Calculated properties

Crystal, Symmetry, System, observed, Theory, Remark, Result
CaBe15Se8S8, No. 42, -, -, r2SCANh, -, cell volume per atom 17 Å³ per atom
ordered Cd0.6Zn0.4Te0.2Se0.8, No. 44, -, -, HSE, -, calculated bandgap 1.2 eV
GaTi3N2, P63/mmc, -, -, r²SCAN, -, magnetic moment 0.0 μB/atom
LaGaBi2, No. 191, -, -, r2SCAN+rVV10, -, E_f -0.7 eV atom⁻¹
Ti2Co21B6, Fm-3m, "(111) surface, slab: large", -, "learned potential, on a structure that it relaxed and DFT didn't", -, "O adsorption energy from a machine-learned potential (geometry optimized with that potential, not DFT) -0.87 eV"
Hg12Cd11VO24, No. 12, (10-1) facet, -, r²SCAN, -, vacuum work function 4.1 eV
LiBa4CuO4(CO3)2, No. 121, -, -, r²SCAN, -, cell volume per atom 14 Å³ per atom
1T-TiTe2, P-3m1, -, -, r2SCAN+rVV10, -, surface energy of the most stable facet and termination 0.19 J/m^2; work function ϕ of the energetically favoured termination of the easiest-to-form crystal face 5.03 eV
MgFe7Co24, No. 221, -, -, r²SCAN, -, modulus of elasticity in shear 62 GPa; Young's modulus of elasticity 167 GPa
TmFe2Al, No. 194, (0001) facet, -, r²SCAN, "on (0001), O next to Tm, H to Fe and Tm", activation barrier E_a for H2O(ads) dissociation calculated with the r2SCAN functional 0.28 eV; energy of the H2O dissociation transition state with the r2SCAN functional -0.73 eV
Mg8Pt4B, No. 227, -, -, r²SCAN, -, cell volume per atom 18 Å³ per atom
half-Heusler ZrNiBi, -, "(110) facet, spin-restricted", -, r2SCAN+rVV10, -, vacuum work function 4.1 eV
Sc5Ga2Sb, Cmcm, (001) surface, -, r2SCAN+rVV10, -, surface formation energy 1.4 J/m^2
Bi4O7, P-1, -, "band gap = 1.82 eV (powder, UV-vis diffuse reflectance)", HSE06 with spin-orbit coupling, -, calculated bandgap 2.1 eV
AlSbO4, No. 109, -, -, TASK, -, calculated E_g^dir − E_g (TASK) 0.00 eV
LaAuS2, Pbcm, -, -, r²SCAN, -, crystallographic density D_x 7.20 g/cc; decomposition energy (negative if stable) 42 meV per atom; cohesive energy 4.89 eV atom⁻¹